{"formula": "In2Ga2AlSb2As3", "sg": "Cm, No. 8", "xc": "DFT-PBE", "average distance between Sb and its 4 nearest neighbours [angstrom]": 2.721, "average distance between As and its 4 nearest neighbours [angstrom]": 2.596}
{"formula": "SnSi2", "sg": "P-1, No. 2", "xc": "DFT-PBEsol", "volume per atom [Å3/atom]": 24.2}
{"formula": "Bi3SbTe6", "case": "Mn-on-Bi substitution (site 1 of 3) in a sheet, 1 in every 6 substituted", "xc": "DFT-PBE", "total spin magnetic moment of the cell [Bohr magnetons]": 4, "maximum atom-resolved spin moment [Bohr magnetons]": 3.797}
{"formula": "NbWS2Se2", "sg": "P3m1, No. 156", "xc": "PBE+D3(BJ)", "DOS within ~0.4 eV of E_F [states/eV per atom]": 0.389}
{"formula": "SnPbSi10Ge12", "sg": "P1, No. 1", "case": "neutral Ge vacancy (site 6 of 12), relative to the pure elements, supercell of 24 atoms", "xc": "DFT (r2SCAN)", "defect formation enthalpy ΔH_f [eV]": 2.73}
{"formula": "ZnSiP2", "sg": "P3m1, No. 156", "case": "Cu-on-Zn substitution, 25% Cu doping", "xc": "DFT (r2SCAN)", "remark": "doubtful: the k-mesh, or the interpolation on it, may be too coarse", "DOS within ~0.4 eV of E_F [states/eV per atom]": 0.197}
{"formula": "(001)-oriented rock salt YSe surface", "case": "8.5 Å thin film", "xc": "DFT-PBE", "workfunction [eV]": 2.70}
{"formula": "Cu2WP2Cl2", "case": "neutral P vacancy in a sheet, 28-atom supercell", "xc": "PBEsol0", "calculated widest band gap in the vicinity of the Fermi level [eV]": 1.753, "calculated ε(lowest unoccupied) − ε(highest occupied) [eV]": 1.753, "total spin magnetic moment of the cell [Bohr magnetons]": 1, "maximum atom-resolved spin moment [Bohr magnetons]": 0.371}
{"formula": "SnO2", "sg": "Cmmm", "case": "neutral O vacancy (site 1 of 2), under -2.4% of biaxial strain in the (110) plane, 24-atom cell", "expt.": "undoped SnO2 (rutile, P42/mnm): band gap 3.8 eV (powder, UV-vis-NIR diffuse reflectance)", "xc": "DFT (LDA)", "calculated widest band gap in the vicinity of the Fermi level [eV]": 1.266, "calculated ε(lowest unoccupied) − ε(highest occupied) [eV]": 1.266}
{"formula": "LaRu2Al2B", "sg": "P4/mmm, No. 123", "case": "Co-on-Ru substitution, 1 in every 8 substituted", "xc": "DFT-PBEsol", "substitutional energy [eV]": 0.54}
{"formula": "Ge7Sn2Si", "sg": "Imm2, No. 44", "xc": "DFT-PBEsol", "average distance between Sn and its 4 nearest neighbours [angstrom]": 2.609}
{"formula": "CsRbAgInCl6", "sg": "F-43m, No. 216", "xc": "revPBE", "remark": "doubtful: the cell and its end members may not have kept one structure", "energy relative to the composition-weighted average of Cs2AgInCl6 and Rb2AgInCl6 in their Fm-3m forms [meV atom⁻¹]": 0.500}
{"formula": "Sb3GaSe4Te2", "sg": "Cm, No. 8", "case": "ultrathin sheet, 1-layer-thick film", "xc": "PBE+D3(BJ)", "remark": "doubtful", "ionization potential (IP) [eV]": 4.55}
{"formula": "alpha-GeSe", "sg": "Pnma", "case": "sheet, 1 layer", "expt.": "GeSe (orthorhombic layered, Pnma): ionisation energy 5.48 eV (XPS)", "xc": "DFT (LDA)", "ionization potential (IP) [eV]": 4.81}
{"formula": "GaAlAsSb", "sg": "Pmm2, No. 25", "case": "neutral Al vacancy, 32-atom supercell", "xc": "DFT-PBE", "calculated ε(lowest unoccupied) − ε(highest occupied) [eV]": 0.000}
{"formula": "CaAl2Ga2O7", "sg": "P-1, No. 2", "xc": "SCAN", "effective mass of electrons [m₀]": 0.41}
{"formula": "(10-10)-oriented hexagonal diamond Sn surface", "case": "12.0 Å layer with hydrogen surface passivation", "xc": "DFT (r2SCAN)", "E_vac − E_CBM [eV]": 4.00}
{"formula": "(001)-oriented beta-Co surface", "case": "14.0 Å thin film", "expt.": "Co (Fm-3m): mean surface energy 1.95 J/m² (solid at melting point)", "xc": "EAM (force field)", "specific surface energy [J m-2]": 2.47}
{"formula": "LuYOsAg", "sg": "F-43m, No. 216", "xc": "DFT-PBEsol", "remark": "doubtful", "formation energy [eV/atom]": -0.26}
{"formula": "(001)-oriented BiSeCl surface", "sg": "Pnma, No. 62", "case": "15.0 Å thin film", "xc": "AM05", "calculated band gap E_g [eV]": 1.68}
{"formula": "(100)-oriented α-ThSi2-type LaSi2 surface", "case": "4.3 Å thin film", "xc": "r²SCAN+SOC", "workfunction [eV]": 2.87}
{"formula": "SnSi5C6", "sg": "P3m1, No. 156", "case": "B-on-Si substitution (site 1 of 5), 1 in every 15 substituted", "xc": "DFT-PBE", "cell parameter a [angstrom]": 3.149, "unit-cell edge length c [angstrom]": 15.66, "⟨d⟩ from the doped site to its 4 NNs [angstrom]": 1.765, "relative change in mean atomic volume [%]": -2.228}
{"formula": "CuSn3O4", "sg": "P4mm", "xc": "rev-vdW-DF2", "DOS within ~0.4 eV of E_F [states/eV per atom]": 0.202}
{"formula": "(100)-oriented In4GaAs5 surface", "sg": "Imm2, No. 44", "case": "8.6 Å thin film", "xc": "CHGNet 0.3.0 (machine-learned potential)", "specific surface energy [J m-2]": 0.16}